{"formula": "Be₃ZnSi₄C₄S₄", "case": "sheet", "xc": "DFT-PBE", "remark": "doubtful: the cell and its end members may not have kept one structure", "energy of mixing from BeSiCS and ZnSiCS as such sheets [meV/atom]": -2.629}
{"formula": "WSSe", "sg": "P-3m1", "case": "As substituting for Se, 1 in 8", "xc": "MS2", "calculated widest gap near the Fermi level [eV]": 0.773, "calculated gap between filled and empty levels [eV]": 0.000, "experimental value": "WSSe (P3m1): optical gap 1.84 eV (film, 1 layer, photoluminescence band centre)"}